DFT results

Within MACE-MPA-0+D3(BJ) (machine-learned potential), a neutral N vacancy (site 3 of 4) in Mg2GeSiN4 in Pc (32-atom cell, from the pure elements) is found to have a formation enthalpy of 3.5 eV. CoSb2Te4 in R-3m was studied in rev-vdW-DF2, where its density of states within about 0.2 eV of the Fermi energy equals 0.588 states/eV per atom, its spin polarization around the Fermi energy equals 14.76 % and its largest single-site spin moment (m_max) equals 0.566 μB. Within vdW-DF-cx, a (11-20) slab of trigonal Cd2SrPSb in P3m1 (6.8 Å thick) is found to have a surface energy γ of 0.8 J m-2. A neutral missing Te atom (VTe) in trigonal ordered GaTe0.5Se0.5 in P-3m1 (periodic cell with 32 atoms) was studied in PBE+D3, where its theoretical highest occupied to lowest unoccupied eigenvalue gap equals 0.000 eV. Within rev-vdW-DF2, ZrSnS4 in P2/m is found to have a unit-cell parameter a of 5.840 Å, a unit-cell parameter b of 3.659 Å and a unit-cell edge length c of 6.433 Å. When Ga2Au (CaF2 type, Fm-3m) is measured, the band gap is 0 eV (a metal, no gap). tetragonal Ga2Au in I4/mcm was studied in PBE+D3(BJ), where its theoretical E_gap equals 0.0 eV. C at the N position (CN) (next to 6 Sc) in trigonal InSc2N3 in P-3m1 (site fraction 1/12) was studied in r2SCAN+rVV10, where its substitution energy E_sub equals 4.2 eV. Zn at the Pd position (ZnPd) (site 1 of 2) in orthorhombic Ni4Pd3Ge4Si in Fmm2 (site fraction 1/6) was studied in SCAN (remark: doubtful: it includes the strain energy of another functional's geometry), where its substitution energy E_sub equals 0.8 eV. Within PBE+D3(BJ), monoclinic ZrHfS2Se2 in P2/m is found to have a direction-averaged hole mass mh (harmonic mean) of 0.476 m₀. A neutral missing C atom (VC) in antiperovskite InLa3C (40-atom supercell, elemental reference states) was studied in PBEsol, where its formation enthalpy equals -0.1 eV. A sheet of NbWS4 in Cm (2 layers) was studied in PBE, where its density of states within about 0.2 eV of the Fermi energy equals 0.459 states/eV per atom. Within LDA, a two-dimensional structure of monoclinic ZrHf2Se4Te2 in C2/m (number of layers: 2) (remark: doubtful) is found to have a density of states within about 0.2 eV of the Fermi energy of 0.161 states/eV per atom. The (100) surface of TaNbP2 in Imm2 (8.3 Å film) was studied in PET-OMat-S (machine-learned potential), where its surface energy γ equals 2.6 J m-2. A (0 1 0) slab of monoclinic WNbGe2Si2 in Cm (4.9 Å thick) was studied in rev-vdW-DF2, where its electron work function equals 4.8 eV. A (1 0 0) slab of orthorhombic ordered AlSe0.5S0.5 in Pmn21 (5.6 Å thick) was studied in r2SCAN, where its ionization potential (IP) equals 5.2 eV. A neutral missing Si atom (VSi) in cubic RhSi in P213 (Si-rich limit, 32-atom supercell) was studied in PBEsol (remark: doubtful: it includes the strain energy of another functional's geometry), where its formation enthalpy equals 2.4 eV. A neutral missing Si atom (VSi) (site 2 of 7) in rhombohedral SnSi11 in R3 (Si-rich limit, 24-atom supercell) was studied in LDA, where its formation enthalpy equals 3.1 eV. Within PBEsol, the (010) surface of orthorhombic NiGe in Pnma (3.5 Å film) is found to have a surface energy γ of 1.5 J m-2. A two-dimensional structure of Hf2SrBaSe12 was studied in MS2 (remark: doubtful), where its electron work function equals 5.7 eV. Within LDA, a (1 1 0) slab of orthorhombic Ga2MnTi in Pmmm (6.6 Å thick) is found to have a density of states within about 0.2 eV of the Fermi energy of 0.854 states/eV per atom, a spin polarization around the Fermi energy of -11.06 % and a largest single-site spin moment (m_max) of 2.874 μB. As measured, BP (zincblende, F-43m) has an electronic permittivity of 8.6. wurtzite BP was studied in PBE (remark: doubtful), where its ε∞ (isotropic average) equals 9.099. Neutral interstitial B (B_i) in monoclinic WMoTi2H2 in Cm (periodic cell with 24 atoms) was studied in PW91, where its density of states within about 0.4 eV of the Fermi energy equals 0.535 states/eV per atom. A neutral missing Cu atom (VCu) in tetragonal TaCu2LaBa2O8 in P4/mmm (periodic cell with 28 atoms) was studied in r2SCAN, where its density of states within about 0.4 eV of the Fermi energy equals 0.239 states/eV per atom. Experimentally, CrP (Pnma) has a = 5.36, b = 3.11, c = 6.02 Å (on the paper's own axes) and a density of 5.5 g/cm³ (single crystal, 300 K, electrolytic crystals, specific gravity). MnP-type CrP in Pnma was studied in PBE, where its unit-cell parameter a equals 5.330 Å, its unit-cell parameter b equals 3.061 Å, its unit-cell edge length c equals 5.940 Å, its density equals 5.688 g/cm³, its mean NN distance equals 2.304 Å and its separation of the closest pair of atoms equals 2.304 Å.